Calculated properties

Compound	Space group	System	expt.	Theory	Remark	Result
BaZnOS	Cmcm	-	volume = 19.47 Å³/atom (240 K, diffraction)	MACE-MPA-0 (machine-learned potential)	-	V/N 20.2 Å³/atom
In8P6AsSb	Cm	+3.38% shear deformation between [001] and [010]	-	PBE	-	average nearest-neighbor distance 2.598 Å; shortest In nearest-neighbour distance 2.551 Å; distance from indium to the furthest atom in its first coordination sphere 2.814 Å
scandium aluminum oxide ScAlO3	R32	-	ScAlO3 (perovskite, Pnma): density = 4.28 g/cm³	LDA	-	theoretical density 4.058 g/cm³; average nearest-neighbor distance 1.940 Å; unit-cell parameter a 5.028 Å; cell parameter along the c axis 13.45 Å; average distance from the Sc site to its 6 nearest neighbors 2.088 Å
α-quartz SiO2	P3221	biaxially strained by +2% in the (0001) plane	unstrained SiO2 (P3221): volume = 12.54 Å³/atom (diffraction)	PBEsol+D3(BJ)-ATM	-	V/N 12.8 Å³/atom
Y2OTe2	P-6m2	+2% [0001] uniaxial strain	-	AM05	-	V/N 27.4 Å³/atom
rhodochrosite (MnCO3)	R-3c	+0.5% uniaxial strain along [11-20]	unstrained MnCO3 (R-3c): volume = 10.32 Å³/atom (diffraction)	PBEsol	-	V/N 10.0 Å³/atom
2H delafossite AgInO2	-	-	AgInO2 (R-3m): volume = 14.63 Å³/atom (diffraction)	PBE	-	V/N 15.3 Å³/atom
Ta3SbO10	Pm	-	-	TPSS	doubtful	electron band mass 1.24 m_0
Al2AsSb	Pmn21	-3% [010] uniaxial strain	-	GW (G0W0 from PBE)	-	calculated minimum vertical band gap 1.441 eV
niobium vanadium carbide NbVC2	R3m	at the lattice parameters of NbSiC2	-	PBEsol	-	average nearest-neighbor distance 1.961 Å; average distance from the V site to its 4 nearest neighbors 1.929 Å
In3As2Sb	P3m1	-	-	SevenNet-l3i5 (machine-learned potential)	-	V/N 32.0 Å³/atom
rubidium scandium silver bromide Rb2ScAgBr6	Fm-3m	-	-	HSE06	-	calculated minimum vertical band gap 4.349 eV